At the PBEsol level, tetragonal SrC2 (I4/mmm) (+3% uniaxial strain along [110]) (remark: without LO-TO splitting) shows a highest zone-center phonon frequency of 1840 cm-1. Experimentally, unstrained SrC2 (I4/mmm) has a highest zone-centre phonon of 1850 cm⁻¹ (powder).